BaV10O15 (Cmce): calculated and measured properties

Volume
- calculated, r2SCAN+U: 10.81 Å³/atom
- measured: 10.47 Å³/atom (diffraction)

Curie-Weiss temperature
- calculated, r²SCAN: -248 K
- measured: -1156 K (magnetic susceptibility)